Simulation summary

Task: estimate the DFT-PBEsol result for BeTi₂N (Cmcm).
Answer: bulk modulus 173 GPa

Task: estimate the DFT-r2SCAN result for ZnYCaSbTe₂ (R-3m).
Answer: formation energy -1.2 eV/atom

Task: estimate the DFT-HSE06 result for InCuSrS₃ (Cmcm).
Answer: calculated band gap 1.6 eV

Q: What does DFT-r2SCAN give for the (10-11) face of MoN (molybdenum mononitride) (P6₃/mmc)?
A: The surface energy is 2.1 J/m2.

Task: estimate the DFT-r2SCAN result for the (3-1-21) surface of La5Th3Ge6 (R3).
Answer: surface energy 1.1 J/m2

Q: What does DFT-r2SCAN give for WBaS₄ (Pnna)?
A: The net magnetic moment is 0.0 μB/atom.

Task: estimate the the study of adsorption in HSE06 (starting from r2SCAN's structures) result for ZnBa₃Si₂(10-2) (P2₁/c).
Answer: adsorption energy of O by HSE06 -1.45 eV, adsorption energy of S by HSE06 -2.33 eV and adsorption energy of O less that of S by HSE06 0.88 eV

Q: What does DFT-r2SCAN give for InY₄Te₃ (Pm-3m)?
A: The shear modulus is 32 GPa and the Young's modulus is 82 GPa.

Task: estimate the DFT-HSE06 result for Ca9Sb2(BO3)3As (P63/mmc).
Answer: calculated band gap with spin-orbit coupling 2.67 eV

Task: estimate the DFT-HSE06 result for Ag2S (P212121).
Answer: formation energy -0.1 eV/atom
In experiments on Ag2S (P21/c), the formation enthalpy is -32 kJ/mol (298 K, thermochemical tables).

Task: estimate the DFT-r2SCAN result for ordered Ca₂Ge₀.₅Si₀.₅(010) (Pmc2₁) (remark: on (010), N next to Ca, H to Si).
Answer: energy of NH3's fragments side by side in r2SCAN -1.70 eV

Q: What does r2SCAN+U (on a learned potential's structures, which DFT didn't relax again where its forces were small, with any size correction from that potential's own relaxations) give for MnNiF₄ (P2₁/c) (ion: F, by: vacancy, directions: 3) (remark: here with no correction for the supercell's size)?
A: The migration barrier for F by vacancies in all three directions is 0.46 eV.

Q: What does r2SCAN+rVV10 give for B₃AsP₂ (P3m1)?
A: The formation energy is -0.3 eV/atom.

Task: estimate the DFT-HSE06 result for ZrGa₂Se₄ (R3m).
Answer: formation energy -0.9 eV/atom

Task: estimate the DFT-r2SCAN result for AuTi₂C (P6₃/mmc).
Answer: shear modulus 68 GPa and Young's modulus 181 GPa

Q: What does SCAN give for Ir₃O (P-3)?
A: The density is 16.81 g/cm³ and the states at Fermi level is 0.66 per eV per atom.

Task: estimate the r2SCAN+U result for Fe₄LaCaBa₂O₁₀ (Pmmm).
Answer: net magnetic moment 0.0 μB/atom

Q: What does DFT-r2SCAN give for Zn₃Ni₇ (Cmmm)?
A: The shear modulus is 74 GPa and the Young's modulus is 196 GPa.

Q: What does r2SCAN+rVV10, against HSE06's band edges give for an As-on-Se substitution (As(Se)) in PbSe₂O₅ (lead diselenite) (P2₁/c)?
A: The defect's donor level, below the conduction-band bottom is 3.07 eV, the defect's acceptor level, above the valence-band top is 1.41 eV and the defect's deepest level, from the nearer band edge is 1.41 eV.

Q: What does r2SCAN+rVV10 give for the (111) surface of Ac2O3 (Ia-3)?
A: The surface energy is 0.8 J/m2.

Q: What does r2SCAN+rVV10 give for the (0001) surface of Bi4In2S9 (P-3c1)?
A: The surface energy is 0.4 J/m2.

Task: estimate the DFT-r2SCAN result for AlTl₂F₅ (P4/mmm).
Answer: formation energy -2.9 eV/atom

Task: estimate the DFT-r2SCAN result for Fe₃Mn₂GeSi₂(110) (Cmcm).
Answer: work function 5.0 eV

Task: estimate the DFT-r2SCAN result for Hf8Ti16O47Te (Cm).
Answer: volume 12 Å³/atom